DFT results

Q: What does HSE06@PBE give for the (010) surface of HfZrO4 (P21/m) (5.4 Å film)?
A: The ionization potential is 6.71 eV.

Task: estimate the PBE+D3(BJ) result for a free-standing 2D crystal of bismuth telluride (Bi2Te3) (R-3m, rhombohedral) (3-layer slab).
Answer: computed band gap E_g 0.46 eV
In experiments on Bi2Te3 (R-3m), the band gap is 0.1 eV (film, 2 layers, Scanning tunnelling spectroscopy).

Q: What does DFT (PBEsol) give for CsRbH2 (P4/mmm)?
A: The ω_max(Γ) of the simulation cell is 567.6 cm⁻¹ and the mixing energy relative to RbH and CsH in the Fm-3m structure is 11.27 meV per atom.

Task: estimate the DFT (PBEsol) result for a lithium substitutional on magnesium in Mg-Sc compound Mg2Sc (P6_3/mmc, hexagonal) (1 out of 16).
Answer: density of states within about 0.4 eV of the Fermi energy 1.063 states/eV per atom

Task: estimate the vdW-DF-C09 result for CrB-type NbB (001) (7.9 Å thick layer) (remark: doubtful).
Answer: density of states within about 0.2 eV of the Fermi energy 0.287 states/eV per atom

Task: estimate the PET-OMat-S (machine-learned potential) result for the (010) surface of BiSbSTe2 (Pm) (14.7 Å film).
Answer: E_surf 0.28 J m⁻²

Task: estimate the DFT-LDA result for Ga4PAs2Sb (Pmm2, orthorhombic).
Answer: V/N 22.9 A^3/atom

Q: What does PBE0@PBE give for a sheet of GaSe (P-6m2) (2 layers)?
A: The ionization potential is 6.18 eV.
In experiments on GaSe (P-6m2), the ionisation energy is 5.4 eV (ultraviolet photoemission in ultrahigh vacuum).